Calculated properties

| Crystal | Space group | Case | Method | Remark | Result | measured |
|---|---|---|---|---|---|---|
| CrFe2Pd | Fm-3m, #225 | - | DFT (PBEsol) | not the ground state; doubtful; without LO-TO splitting | maximum zone-center phonon frequency (no LO-TO splitting) 200 1/cm | - |
| Na3TaSe4 | I-42m, #121 | - | WC | - | computed direct band gap 2.494 eV | - |
| MoAu4 | C2/m | - | r2SCAN+SOC | - | density of states within about 0.4 eV of the Fermi energy 0.559 states/eV per atom; highest spin moment of any atom 2.124 μ_B; largest magnitude of the atomic orbital moment μ_L 0.030 μ_B | - |
| MgTiF6 (magnesium fluorotitanate) | P-31c, #163 | - | r2SCAN meta-GGA | - | volume per atom 12.0 Å³ per atom | - |
| Al4CO4 (aluminium tetraoxycarbide) | Cmc21, #36 | +1% axial strain in the [100] direction | r2SCAN meta-GGA | - | volume per atom 12.4 Å³ per atom | unstrained Al4CO4 (Cmc21): volume 12.46 Å³/atom (diffraction) |
| BaIrPtO6 | P312, #149 | - | HSE06 hybrid DFT | - | computed bandgap energy 1.05 eV | - |
| In3BSb4 | P4/mmm | - | PET-MAD-S 1.6 (machine-learned potential) | - | formation energy from the elements 0.35 eV per atom | - |
| CrRh6Au | P4/mmm, #123 | - | SevenNet-l3i5 (machine-learned potential) | - | bulk modulus K 252 GPa | - |
| BaSrCuAsO | Pm | Pm order with 57% unlike pairs | HSE06 hybrid DFT | - | lattice parameter a 6.834 Å; length of lattice vector b 4.129 Å; lattice parameter c 8.561 Å; density 5.485 g/cm^3; average nearest-neighbor distance 2.346 Å | - |
| Ba2ScBiTi2O9 | Cmmm, #65 | - | DFT (PBEsol) | - | computed direct band gap 2.386 eV | - |
| Ca2Lu2O5 | P4/mmm | - | SOGGA | - | softest optical mode frequency at q = 0 (negative if unstable) -162.9 1/cm | - |
| Cs3PSeS2 | Cc, #9 | - | PET-MAD-S 1.6 (machine-learned potential) | - | volume per atom 35.8 Å³ per atom | - |
| WTa3Co7Cu | P3m1, #156 | - | EAM (force field) | - | softest optical mode frequency at q = 0 (negative if unstable) 55.56 1/cm | - |
| ordered Sn0.5Ge0.5Se0.125S0.125Te0.75 | Pm, #6 | -2% isotropic strain within the (001) plane | DFT (PBEsol) | - | strain energy E_s 5.933 meV/atom; mean biaxial stress (tension positive) -1.718 GPa | - |
| quadruple perovskite YV4Cu3O12 | - | - | DFT (PBEsol) | doubtful | Hill shear modulus 118.3 GPa; aggregate Young's modulus Y (VRH) 305.6 GPa; C11 442.0 GPa; C12 145.9 GPa; C44 101.7 GPa; Poisson's ratio (Voigt–Reuss–Hill average) 0.292 | - |
| Sc2Cu2Al | Immm, #71 | - | PET-OMat-S (machine-learned potential) | - | formation energy from the elements -0.37 eV per atom | - |
| Na2CdGeO4 | I-4, #82 | - | DFT (PBEsol) | - | hole conductivity effective mass (directional harmonic mean) 2.852 m0; Hill shear modulus 21.36 GPa; aggregate Young's modulus Y (VRH) 57.96 GPa; C11 98.82 GPa; C12 49.33 GPa | - |
| CdHg3Mg4S2Se6 | Cm | +2% uniaxial strain along [010], other dimensions held | GW (G0W0@r2SCAN) | - | computed direct band gap 1.023 eV | - |
| BaMgAg2Nb2O8 | P-3 | - | r2SCAN meta-GGA | doubtful: two programs disagree under PBEsol | formation energy from the elements -2.44 eV per atom | - |
| FeNiLi2 | P4mm | - | PBEsol+SOC | - | density of states within about 0.2 eV of the Fermi energy 0.883 states/eV per atom; highest spin moment of any atom 2.393 μ_B; largest magnitude of the atomic orbital moment μ_L 0.075 μ_B | - |
| ordered Hg0.8Cd0.2Se0.4Te0.6 | R3m, #160 | - | Stillinger-Weber (force field) | - | C44 15.49 GPa; Poisson's ratio (Voigt–Reuss–Hill average) 0.333; longitudinal wave velocity of the polycrystalline aggregate 2.990 km s⁻¹; aggregate shear-wave velocity V_S 1.497 km s⁻¹; Debye temperature from elastic constants 158.6 K | - |
| IrSb | F-43m, #216 | - | PET-MAD-S 1.6 (machine-learned potential) | - | volume per atom 25.7 Å³ per atom | - |
| ordered LaTiHf0.5Zr0.5Pt2 | C222, #21 | - | HSE06 hybrid DFT | - | computed bandgap energy 0.00 eV | - |
| ordered Hf0.5Zr0.5Si | P4/mmm, #123 | uniaxial ε_[100] = +3%, ε_⊥ = 0 | r2SCAN meta-GGA | - | average nearest-neighbor distance 2.685 Å; d_min(Hf–first shell) 2.685 Å; distance from Hf to its farthest first-shell neighbor 2.726 Å | - |
| MgCu2SiSe4 | I-42m, #121 | - | r2SCAN meta-GGA | - | bulk modulus K 67 GPa | - |
| PtNi2Si4 | R-3m, #166 | - | SCAN+rVV10 | - | volume per atom 13.3 Å³ per atom | - |
| ordered CuVSe1.5S1.5 | Pm, #6 | +1.5% axial strain in the [001] direction | r2SCAN+D3(BJ) | - | volume per atom 17.8 Å³ per atom | - |
| Fe5RhNi2 | I4/mmm, #139 | lattice fixed to that of Fe5RhPt2 | r2SCAN meta-GGA | - | magnetization M 2.14 μB per atom | - |
| Zn3Sb2 (trizinc diantimonide) | P-3m1, #164 | - | DFT-LDA | - | volume per atom 20.6 Å³ per atom | - |
| CaMg2Hf9N3 | P-3m1 | - | MACE-MPA-0 (machine-learned potential) | - | volume per atom 18.2 Å³ per atom | - |
| MnFeGa | Pnma, #62 | - | HSE06 hybrid DFT | - | magnetization M 2.16 μB per atom | - |
| SrZnO2 (strontium zincate) | R-3m, #166 | -1% isotropic strain within the (10-10) plane | DFT (PBEsol) | - | volume per atom 18.4 Å³ per atom | unstrained SrZnO2 (Pnma): volume 13.90 Å³/atom (diffraction) |